PET-MAD-S 1.6 (machine-learned potential) gives cryolite-type Na₃InF₆ a volume of 13.3 Å³ per atom. rSCAN predicts that tetragonal VNbO₄ (No. 113) (spins alternating (100) planes) (remark: doubtful: it includes the strain energy of another functional's geometry) has an energy relative to the ferromagnetic start of 233.5 meV per V atom. DFT (PBEsol) gives tetragonal Nb₂ZrN₃ (No. 139) a calculated band gap of 0.00 eV. SCAN gives trigonal ordered CuIn₀.₅Ga₀.₅O₂ (No. 164) (+1.5% uniaxial strain along [0001], other dimensions held) a calculated band gap of 0.59 eV. MACE-MPA-0 (machine-learned potential) gives MoSb (Pm-3m) a volume of 18.1 Å³ per atom. DFT (LDA) predicts that TaNb3Co12 (Pmm2) (-3.6% uniaxial strain along [010]) has a calculated band gap of 0.00 eV. DFT (LDA) predicts that orthorhombic NiSnH₃ (No. 63) has a density of states within about 0.2 eV of the Fermi level of 0.113 states/eV per atom. SevenNet-0 (machine-learned potential) gives orthorhombic GeSc₂Te₄ (No. 67) a volume of 29.7 Å³ per atom. DFT (PBEsol) predicts that rhombohedral ordered Al₀.₈In₀.₂N (No. 166) has a volume of 9.1 Å³ per atom. DFT (PBE) gives MgCdZn2Te4 (Cm) (+0.75% biaxial strain in the (001) plane) a volume of 32.6 Å³ per atom. PBE+D3(BJ) predicts that tetragonal B₂Te₅ (No. 87) has a mean electron mass of 0.36 electron masses. MACE-MPA-0 (machine-learned potential) gives tetragonal Ag₃Pd₃Sb₂ (No. 119) an elastic constant C44 of 27.56 GPa. DFT (LDA) gives anti-CdCl2-type Cs₂O (No. 166) (+1.2% biaxial strain in the (0001) plane) an energy relative to the unstrained cell of 1.002 meV/atom and a mean in-plane stress, positive in tension of 0.432 GPa. SCAN predicts that tetragonal PbTiO₃ (No. 99) has a volume of 13.1 Å³ per atom. In the lab, it shows a volume of 12.67 Å³/atom (158 K, diffraction). DFT (PBEsol) predicts that a 2D form of Sb₄Ga₂Se₆Te₃ (+4% biaxial strain in its plane) (remark: doubtful) has an ionization potential of 5.05 eV. revTPSS predicts that cubic PbHfO₃ has a mean electron mass of 0.26 electron masses. GFN1-xTB (tight binding) predicts that hcp Cu (at 6 GPa) has a volume of 13.1 Å³ per atom. When Cu (Fm-3m) at ambient pressure is measured, the volume is 11.50 Å³/atom (diffraction). SCAN predicts that tetragonal Cu₂SiPAs (No. 99) (remark: doubtful) has a density of states within about 0.2 eV of the Fermi level of 0.296 states/eV per atom. DFT (PBE) gives WC-type NbN (at 9 GPa) a density of states within about 0.2 eV of the Fermi level of 0.115 states/eV per atom. DFT (PBE) predicts that rhombohedral MnS (No. 166) (+0.8% uniaxial strain along [0001]) has a mean transverse strain of -0.238 %. GFN1-xTB (tight binding) predicts that CaF2-type CoSi₂ has a volume of 13.7 Å³ per atom. In the lab, it shows a volume of 12.87 Å³/atom (diffraction). TPSS predicts that Nb2W3C2N3 (Pm) (+3% biaxial strain in the (010) plane) has a density of states within about 0.2 eV of the Fermi level of 0.165 states/eV per atom. PET-OMat-S+D3(BJ) (machine-learned potential) predicts that trigonal ordered CdSe₀.₇₅Te₀.₂₅ (No. 156) (-1.5% uniaxial strain along [0001]) (remark: without LO-TO splitting) has a top optical phonon of 194 cm⁻¹. PET-MAD-S 1.6 (machine-learned potential) gives Zn2STe (P3m1) a volume of 23.9 Å³ per atom.